| Compound | Space group | Functional | Calculated band gap [eV] | measured |
|---|---|---|---|---|
| MnCdTe2 | P-4m2 | B1WC | 1.52 | MnCdTe2 (alloy, F-43m): band gap 2.1 eV (293 K, optical absorption edge) |